formula; space group; case; functional; remark; result; experiment
Pb2SnTiO6; P4/mmm; -; DFT-PBEsol; -; heat of formation -1.95 eV atom⁻¹; -
AlGaNAs; P1; -; DFT-PBEsol; -; volume per atom 16.3 Å3/atom; -
ordered PtGe0.125Si0.875; Pm; +2.4% equibiaxial strain in (001); DFT-PBE; -; "unit-cell parameter a 6.169 Å; b 3.723 Å; unit cell dimension c 11.13 Å; ρ_calc 11.89 g/cm^3; mean nearest-neighbour (NN) spacing 2.440 Å; shortest Si–X distance (X in the first shell) 2.412 Å"; -
WMoS2Se2; P-6m2; +3% biaxial strain in the (0001) plane; GW (G₀W₀@PBE); doubtful: the step to a band edge, which was taken from another method's bands, may not hold here; theoretical band gap 0.59 eV; WMoS2Se2 (alloy, P63/mmc): optical gap = 1.74 eV (nanostructure, UV-Vis absorbance)
Te-I; -; under 8 GPa; PBE+D3; doubtful: it relaxed to a cell whose proportions differ from the given one's by over 8%; lowest q = 0 optical phonon frequency ν_opt (minus sign if imaginary) 76.53 cm-1; -
HfSnS3O; Cm; +3.6% uniaxial deformation along [010]; DFT-PBEsol; doubtful: the gap is so narrow that the bands may be inverted; electron effective mass 0.36 m_e; -
B2 CuTi; -; -; RPBE; doubtful; magnetization M 0.45 μ_B/atom; -
W3MoS6Se2; P3m1; -; MACE-MPA-0+D3(BJ) (machine-learned potential); -; volume per atom 18.5 Å3/atom; -
ordered Cd0.5Mg0.5S; R3m; (0001) biaxial strain, ε_∥ = +1.5%, ε_⊥ = 0; SevenNet-0 (machine-learned potential); -; "energy relative to the unstrained structure 4.169 meV/atom; mean in-plane stress (negative in compression) 1.751 GPa"; -
La2TiScO6; R-3; -; DFT-PBEsol; doubtful: it includes the strain energy of another functional's geometry; heat of formation -3.40 eV atom⁻¹; -
Nb3Mo2N5; C2/m; -; hybrid DFT (HSE06); -; theoretical band gap 0.00 eV; -
TaReB; Fmmm; -; MACE-MPA-0 (machine-learned potential); -; lowest q = 0 optical phonon frequency ν_opt (minus sign if imaginary) -108.3 cm-1; -
CsSnI2Br perovskite; P4/mmm; +1.5% uniaxial deformation along [100]; DFT-PBEsol; without LO-TO splitting; ω_max(Γ) 49 cm-1; -
Sc2AlN3; Immm; (001) biaxial strain, ε_∥ = +3%, ε_⊥ = 0; DFT (r2SCAN); -; "mean nearest-neighbour (NN) spacing 2.167 Å; shortest N–X distance (X in the first shell) 2.131 Å; maximum first-shell bond length around nitrogen 2.292 Å"; -
Mo2S3Se; P21/m; -; PBE+D3(BJ); doubtful; electron effective mass 0.84 m_e; -
HfZrNb2Si4; Pmmm; under 3 GPa; DFT-PBEsol; -; "unit-cell parameter a 3.677 Å; b 4.602 Å; unit cell dimension c 7.558 Å; ρ_calc 7.374 g/cm^3; mean nearest-neighbour (NN) spacing 2.615 Å; shortest Si–X distance (X in the first shell) 2.592 Å"; -